| Crystal | Space group | Case | Method | Result | measured |
|---|---|---|---|---|---|
| NaBiMo2O8 | I-4 | - | r2SCAN | electronic permittivity 4.84 | - |
| Ir₃In₃Pb₄ | Im3̄m, #229 | - | a learned potential, quasi-harmonic to first order, on a structure that the potential relaxed and DFT didn't | thermal expansion along c at 300 K by a learned potential 11.2 10⁻⁶/K | - |
| scheelite-type lutetium arsenate | - | - | the Bethe-Salpeter equation (on r2SCAN's bands) | binding energy of the lowest singlet exciton by the Bethe-Salpeter equation 0.473 eV; height of the first bright exciton above the lowest singlet 0.000 meV; total oscillator strength of the first bright exciton 1.80 per nm³; best-polarised oscillator strength of the first bright exciton 2.7 per nm³; height of the lowest singlet exciton above the lowest triplet 255.2 meV | - |
| TlCuZnS₂ | I4̄m2, #119 | - | HSE06 | theoretical band gap 1.84 eV | - |
| CsCd₂AsI₂ | P4̄m2, #115 | - | r2SCAN+rVV10 | mean electron effective mass 0.20 m_e | - |
| PbPdTe | P2₁3, #198 | - | the learned potential PET-MAD (at r2SCAN's structures) | formation energy by a learned potential -0.427 eV per atom; height by a learned potential above the mixture, or above the other try 17 meV per atom; pressure by a learned potential at DFT's cell 0.4 GPa | - |
| Ca₃AsN | Pnma, #62 | - | HSE06 | theoretical band gap 1.70 eV | - |
| YBiO₂Br₂ | R3m, #160 | - | r2SCAN | density 6.00 g/cm³; energy above competing phases 81 meV/atom; cohesive energy 4.61 eV/atom | - |
| ZnHfN2 | P3m1 | - | an optimally tuned hybrid (PBE-based, with a spin-orbit correction) | theoretical excess of the least direct gap over the band gap, by the optimally tuned hybrid 0.33 eV | - |
| NaBr (sodium bromide) | P6₃/mmc, #194 | - | r2SCAN | net magnetic moment 0.00 μB/atom | - |
| GeMoO₄ | I4₁/a, #88 | - | r2SCAN | density 5.13 g/cm³; energy above competing phases 296 meV/atom; cohesive energy 5.15 eV/atom | - |
| Mo₃Re₃Si₂B | P6̄2m, #189 | - | r2SCAN | density 12.70 g/cm³; energy above competing phases 71 meV/atom; cohesive energy 6.37 eV/atom; states at Fermi level 0.87 per eV per atom | - |
| LaAu₅In | I4̄m2, #119 | - | r2SCAN | formation energy -0.57 eV/atom | - |
| NaCdSb | F4̄3m, #216 | - | PBEsol, quasi-harmonic to first order | mean linear thermal expansion at 300 K by PBEsol 20.8 10⁻⁶/K; mean Grüneisen parameter at 300 K by PBEsol 1.51 | - |
| PbI2 | P-62m | - | r2SCAN+rVV10 | volume 35.9 Å³/atom | PbI2 (R-3m): volume = 41.84 Å³/atom (diffraction) |
| Ni4P5S3 | R3 | wavelength: 633, thickness: 200 | r2SCAN, from the optical spectrum | plasma energy of the free electrons 2.46 eV | - |